Computed values

formula  space group  method  result  observed
Tm2Cd4Zn3  C2/m  PBEsol  mean linear thermal expansion coefficient at 300 K (full QHA, PBEsol) 21.0 ppm/°C; proportion of the expansion from γ > 0 modes offset by γ < 0 modes at 300 K in PBEsol 0.0 %; mismatch of mean α_L(300 K) with 21 × 10⁻⁶ K⁻¹ (DFT-PBEsol) 2.7 ppm/°C  -
hexagonal Zr3Nb2Sn4  P63/mcm, hexagonal  a learned potential, at 300 K with vibrations, on a structure that the potential relaxed and DFT didn't  volume at 300 K from a machine-learned potential including vibrational effects 20.77 A^3/atom  -
cubic YCd2In  Fm-3m, cubic  r2SCAN  formation energy -0.27 eV/atom  -
orthorhombic Mg2Pt  Pnma, orthorhombic  r2SCAN  formation energy -0.71 eV/atom  Mg2Pt (I4/mcm): formation enthalpy -196 kJ/mol (at 298 K, by solution calorimetry)
orthorhombic LiWSbO6  Pbcn, orthorhombic  HSE06  calculated direct gap E_g^dir 3.85 eV  -
tetragonal LiBS2  I-42d, tetragonal  r2SCAN  volumetric mass density 2.30 g/cm3; energy above the convex hull of competing phases 3 meV atom⁻¹; cohesive energy 4.34 eV/atom  -
Mo3Si4  I4/mmm  r2SCAN  magnetic moment 0.00 μB/atom  -
hexagonal KCa(CO3)F  P-6m2, hexagonal  DD-r2SCANH  calculated band gap 8.84 eV  -